First-principles data

[PBEsol] low-temperature 4H-MnSrO₃, +3% biaxial strain in the (001) plane (remark: not the ground state): lattice constant a = 5.600 Å, lattice constant b = 9.657 Å, lattice constant c = 8.939 Å, density = 5.237 g/cm³, mean distance to the nearest neighbour = 2.002 Å, shortest distance from O to its first shell of neighbours = 1.853 Å; vs experiment: MnSrO3 (4-layer polytype, C2221): a = 5.444, b = 9.421, c = 9.063 Å (powder, 100 K, combined neutron and synchrotron X-ray Rietveld refinement, on the paper's own axes)
[PBEsol] NaLiGa2Se4 (C2221): lattice constant a = 9.190 Å, lattice constant b = 9.649 Å, lattice constant c = 9.190 Å, density = 3.956 g/cm³, mean distance to the nearest neighbour = 2.462 Å, shortest distance from Li to its first shell of neighbours = 2.556 Å